DFT results

zinc blende magnesium telluride was studied in DFT-PBE, where its bulk modulus B equals 34 GPa. Within GFN1-xTB (tight binding), SiSn in P63mc is found to have a bulk modulus B of 63 GPa. Al2PAs in R3m (on the lattice of Ga2PAs) was studied in DFT-PBEsol, where its bulk modulus B equals 84 GPa. Within DFT-PBEsol, cadmium indium sulfide in Fd-3m, no. 227 is found to have a bulk modulus B of 72 GPa. In experiments on it, the bulk modulus is 78 GPa (powder, high-pressure X-ray diffraction).